HfSiO4 in I41/amd, No. 141; SevenNet-l3i5 (machine-learned potential); V/N 11.0 Å^3/atom; vs measured: volume 10.73 Å³/atom (diffraction)